MoIr (P4/mmm, no. 123) by vdW-DF3-opt1 → lowest optical phonon at the zone centre (negative if imaginary) 138.2 cm⁻¹
Pt₃In (P6₃/mmc, no. 194) by WC (remark: doubtful: it includes the strain energy of another functional's geometry) → energy relative to the Pm-3m structure 48.92 meV/atom
Hg2Zn3S2Te3 (R3m), -0.5% biaxial strain in the (10-10) plane by Stillinger-Weber (force field) (remark: without LO-TO splitting) → top optical phonon 404 cm-1
Al4As2PSb (I-4) by HSE06 → lowest optical phonon at the zone centre (negative if imaginary) 99.77 cm⁻¹
MgZr₂Ge (P4/mmm, no. 123) by PET-MAD-S 1.6 (machine-learned potential) → lowest optical phonon at the zone centre (negative if imaginary) 137.7 cm⁻¹
CuAt (F4̄3m, no. 216) by PBEsol → energy of formation -0.1 eV/atom
CsMg4PAs2 (P4/mmm), +2% biaxial strain in the (100) plane by PBEsol → energy relative to the unstrained cell 4.242 meV/atom, mean in-plane stress, positive in tension 1.277 GPa
Mg3Cu2In (P4/mmm), +1.5% biaxial strain in the (001) plane, other dimensions held by HSE06 (remark: doubtful: this method may have relaxed the cell to another structure than the given one; without LO-TO splitting) → top optical phonon 255 cm-1
1T-SnSe2 (P-3m1), +3% biaxial strain in the (0001) plane, other dimensions held by HSE06+D3(BJ) → calculated band gap 1.2 eV; vs experimental value: SnSe2 (P-3m1): band gap 1.03 eV (n-type)
Cd₃GeI₈ (R3̄m, no. 166) by LDA → lowest optical phonon at the zone centre (negative if imaginary) 36.53 cm⁻¹
Ta6NiPt3 (Amm2), +0.75% biaxial strain in the (100) plane by r2SCAN → lowest optical phonon at the zone centre (negative if imaginary) 22.27 cm⁻¹
Zn₃Cd₃SeTe₅ (P3m1, no. 156) by r2SCAN → lowest optical phonon at the zone centre (negative if imaginary) 20.70 cm⁻¹, lattice thermal conductivity across the c axis at 300 K 2.580 W/(m K)
Nb₃B₄ (Immm, no. 71), (100) plane strained biaxially by -2.4% by HISS → volume 10 Å³/atom; vs experimental value: unstrained Nb3B4 (Immm): volume 10.97 Å³/atom (diffraction)
Ga₂AsSb (P3m1, no. 156), P = 4 GPa by WC → volume 24 Å³/atom
Ga₅AsSb₄ (R3m, no. 160) by r2SCAN → lowest optical phonon at the zone centre (negative if imaginary) 35.97 cm⁻¹
CaLa2Ir (R3m) by HSE06 → volume 38 Å³/atom
CoPt₂Ni (P4/mmm, no. 123) by HSE06 → net moment 1.1 μB/atom
Sn₂Cd₂SSe₃ (R3m, no. 160) by MACE-MPA-0 (machine-learned potential) (remark: without LO-TO splitting) → top optical phonon 203 cm-1
AuBi (Cmcm, no. 63) by PBEsol → volume 25 Å³/atom
InGa3As2Sb2 (R3m), -1.5% biaxial strain in the (11-20) plane by r2SCAN → strain normal to the (11-20) plane 1.016 %
PdAuNiSn (P3m1) by HSE06 → bulk modulus 105 GPa
Sn₃Pb₃S₂Se₄ (C2, no. 5) by PET-OMAD-S (machine-learned potential) → bulk modulus 51 GPa
Fe₄Pd₆ZnAg (I4/mmm, no. 139) by LDA → density of states within about 0.4 eV of the Fermi level 0.761 states/eV per atom, spin polarisation near the Fermi level -52.13 %, largest spin moment on one atom 2.899 μB
HgAsP (R3m, no. 160) by PBEsol → bulk modulus 27 GPa
Sc₅Cr (Cmmm, no. 65) by LDA (remark: not the ground state; doubtful: it includes the strain energy of another functional's geometry) → energy of formation 0.2 eV/atom
NaYIn₂Br₆ (R3, no. 146), [0001]–[112̄0] shear strain: +1.8% by LDA → calculated band gap 3.2 eV
ZrAuCu₄ (F4̄3m, no. 216), (111) plane strained biaxially by +1.6% by AM05 → density of states within about 0.2 eV of the Fermi level 0.556 states/eV per atom, energy relative to the unstrained cell 6.284 meV/atom, mean in-plane stress, positive in tension 4.491 GPa
Mg₄S₅O₃ (R3, no. 146) by HSE06 → calculated band gap 3.2 eV
AgRhCuSi (F4̄3m, no. 216) by PET-MAD-S 1.6 (machine-learned potential) → energy of formation -0.1 eV/atom
SnGe (P63mc), +1% uniaxial strain along [0001] by SCAN → density of states within about 0.2 eV of the Fermi level 0.030 states/eV per atom, energy relative to the unstrained cell 0.988 meV/atom, uniaxial stress, positive in tension 1.133 GPa
Rb₂K₂BeAs₂ (R3̄m, no. 166) by r2SCAN → volume 37 Å³/atom
antiperovskite Mg₃NP by WC → calculated smallest direct gap 1.743 eV